formula	space group	system	method	remark	calculated Eg [eV]	experimental value
Mg₂Cd₃STe₄	R3m	(11-20) surface, 6.7 Å film	HSE	-	2.6	-
TaNb7	I4/mmm	(100) surface, 6.9 Å film	HSE	-	0.0	-
ZrCuAl	P-62m	(10-10) surface, 22.7 Å film	HSEsol	-	0.0	-
Pt₅Ni	-	film with its surfaces parallel to the (010) planes, about 12 Å thick, with Ir for the outermost Pt	HSE	-	0.0	-
HfTa₅Mo₆	Immm	(001) surface, 20.4 Å film	HSEsol	-	0.0	-
ScPt2In	Fm-3m	(110) surface, 4.6 Å film	BLYP	-	0.0	-
YAg₈	I4/mmm	(110) surface, 12.4 Å film	rev-vdW-DF2	-	0.0	-
La₂Ni₂Sn	P4/mbm	(100) surface, 3.7 Å film	HSE12	-	0.0	-
LiNbSO	C2/m	-	GGA-PBEsol	doubtful: the cells may differ in a second way, such as a distortion that only some of them made, so their differences needn't come from the stated change	0.6	-
beta-CuI	P-3m1	two-dimensional (2D) nanosheet, 3 layers	HSE06+D3	-	3.1	bulk CuI (F-43m): band gap 3.0 eV (approximate)
Ba₈ZnGa₂	C2/m	(110) surface, 5.5 Å film	HSE	-	0.0	-
CrRh₂Pt₃	Cm	-	DFT-LDA	-	0.0	-
Rh₃In₄	R-3m	-	HSE	-	0.0	-
Ta₂NbP₃	R32	(10-10) surface, 4.9 Å film	HSE	-	0.0	-
PtS₂	Fd-3m	(001) surface, 5.0 Å film	GGA-PBEsol	-	0.0	bulk PtS2 (P-3m1): band gap 0.7 eV (powder, quoted from Hulliger)
Ti₂Mo₂N₃	I4/mmm	(100) surface, 10.5 Å film	HSE	-	0.0	-